Simulation summary

[r²SCAN] NbTaAl2 (space group Cmmm): crystal density = 8.181 g/cm³, average nearest-neighbor distance ⟨d_NN⟩ = 2.822 angstrom, length of lattice vector a = 5.648 angstrom, lattice parameter b = 8.348 angstrom, unit-cell edge length c = 2.822 angstrom, average of the 12 shortest interatomic distances from the Nb site = 2.866 angstrom
[PET-OMAD-S (machine-learned potential)] CaMg2Te3 (space group Immm): formation energy = -1.09 eV atom⁻¹
[HSE06] HfO2 (space group Pbcn), on the lattice of TiO2: calculated energy gap = 6.33 eV; vs measured: unstrained HfO2 (monoclinic, P21/c): band gap 5.8 eV
[AFQMC] CsCuC2 (space group P4/mmm): crystal binding energy relative to isolated atoms = 4.669 eV atom⁻¹
[PBEsol] SrAgZn2In (space group Imm2): DOS within ~0.2 eV of E_F = 0.530 states/eV per atom, isotropically averaged Drude plasma energy = 6.089 eV, direction-averaged resistivity scaling figure of merit (ρ_0λ) = 11.03 10⁻¹⁶ Ω m²
[r²SCAN] BaCaBeSb2 (space group Cmc2_1), -0.8% biaxial strain in the (100) plane: length of lattice vector a = 4.581 angstrom, lattice parameter b = 17.84 angstrom, unit-cell edge length c = 7.299 angstrom, crystal density = 4.788 g/cm³, average nearest-neighbor distance ⟨d_NN⟩ = 2.908 angstrom, shortest bond length from Sb to its first coordination sphere = 2.672 angstrom
[MEAM (force field)] D022 VNi3 (space group I4/mmm), +0.75% biaxial strain in the (001) plane: minimum optical phonon frequency ω_min at the Γ point (imaginary modes negative) = 151.9 cm^-1
[r²SCAN] ThSi2-type YSi2 (space group I41/amd), -3% uniaxial strain along [100] (remark: without LO-TO splitting): highest optical phonon frequency at Γ = 435 cm^-1
[DSH] Rb2CsKAg4S4 (space group C2/m): calculated direct band gap = 2.045 eV
[LDA] BaCaCdS3 (space group Cmcm): calculated direct band gap = 2.124 eV
[r²SCAN] TaAs (space group I4_1md): length of lattice vector a = 3.438 angstrom, unit-cell edge length c = 11.74 angstrom, crystal density = 12.24 g/cm³, average nearest-neighbor distance ⟨d_NN⟩ = 2.611 angstrom, shortest bond length from Ta to its first coordination sphere = 2.611 angstrom, longest Ta–X distance (X = first-shell neighbor) = 2.618 angstrom; vs measured: a = 3.435, c = 11.641 Å (body-centred tetragonal NbAs type, literature crystal structure determination)
[HSE06] MgPbP2 (space group I-42d): CBM effective mass = 0.11 m₀
[HSE06] TaWIr10 (space group C2/m): formation energy = -0.41 eV atom⁻¹
[r²SCAN] HgMg3Te2Se2 (space group Cmm2): formation energy = -0.98 eV atom⁻¹
[PET-OMAD-S (machine-learned potential)] HfGe (space group P2_1/m): largest normal-mode wavenumber at the simulation cell's Brillouin-zone center = 235.9 cm^-1
[r²SCAN] SiGe4C (space group P3m1), at 4.5 GPa: volume per atom = 17.9 Å3/atom
[MGGAC] Ta2CN (space group P3m1): DOS within ~0.2 eV of E_F = 0.532 states/eV per atom, Fermi velocity averaged over the Fermi surface = 3.617 10⁵ m/s
[HISS] Mg2HfTiO6 (space group R3), +1.5% uniaxial strain along [0001], other dimensions held: calculated energy gap = 6.15 eV
[HSE06] CdHfF6 (space group Fm-3m), on the lattice of ZnHfF6: average nearest-neighbor distance ⟨d_NN⟩ = 1.952 angstrom, average of the 6 shortest interatomic distances from the Cd site = 2.093 angstrom
[r²SCAN+rVV10] Fe5Ni3 (space group R32): DOS within ~0.2 eV of E_F = 0.694 states/eV per atom, spin polarisation in the vicinity of the Fermi level = -61.46 %, largest local magnetic moment (spin contribution) = 2.979 μB
[r²SCAN] W2NiAl3 (space group R-3m), -1.5% uniaxial strain along [0001]: length of lattice vector a = 5.007 angstrom, unit-cell edge length c = 11.19 angstrom, crystal density = 10.41 g/cm³, average nearest-neighbor distance ⟨d_NN⟩ = 2.476 angstrom, shortest bond length from Ni to its first coordination sphere = 2.359 angstrom, longest Ni–X distance (X = first-shell neighbor) = 2.359 angstrom
[SevenNet-0 (machine-learned potential)] Ti2Pt2Ni2InAl (space group P-4m2), -1% uniaxial strain along [001] (remark: without LO-TO splitting): highest optical phonon frequency at Γ = 285 cm^-1
[r²SCAN] Ga6P5As (space group P-4m2): calculated direct band gap = 1.801 eV
[PBEsol] Sc2NiAg (space group Fm-3m): minimum optical phonon frequency ω_min at the Γ point (imaginary modes negative) = 64.79 cm^-1